{"compound": "Ta4S9Cl8", "space_group": "I4mm", "method": "r²SCAN+rVV10", "mean atomic volume [A^3/atom]": 25.0}
{"compound": "LaIr2Ge2", "space_group": "I4/mmm", "method": "DFT-r2SCAN", "mean atomic volume [A^3/atom]": 18.7}
{"compound": "TaIrAl", "space_group": "P-62m", "method": "DFT-r2SCAN", "mean atomic volume [A^3/atom]": 15.5}
{"compound": "Y3Ir2Ge3", "space_group": "Cmcm", "method": "DFT-r2SCAN", "mean atomic volume [A^3/atom]": 20.1}
{"compound": "Li15Pd4", "space_group": "I-43d", "method": "DFT-r2SCAN", "mean atomic volume [A^3/atom]": 15.7}
{"compound": "Ag12Zn3Sn", "space_group": "P4/mmm", "method": "DFT-r2SCAN", "mean atomic volume [A^3/atom]": 17.1}
{"compound": "ordered PtSn0.5Ge0.5", "space_group": "Pmmn", "method": "DFT-r2SCAN", "mean atomic volume [A^3/atom]": 18.6}
{"compound": "Rb2CaPu3O12", "space_group": "C2", "method": "DFT-r2SCAN", "mean atomic volume [A^3/atom]": 18.3}
{"compound": "LaCuAu", "space_group": "P-6m2", "method": "DFT-r2SCAN", "mean atomic volume [A^3/atom]": 22.6}
{"compound": "Co6AuP4", "space_group": "P-6m2", "method": "DFT-r2SCAN", "mean atomic volume [A^3/atom]": 11.2}
{"compound": "perovskite manganese metastannate", "space_group": "Pnma", "method": "r²SCAN+U", "mean atomic volume [A^3/atom]": 11.5, "lab value": "MnSnO3 (R-3): volume = 12.02 Å³/atom (diffraction)"}
{"compound": "Ca3Pd2Ga3Ge", "space_group": "P-62m", "method": "DFT-r2SCAN", "mean atomic volume [A^3/atom]": 20.4}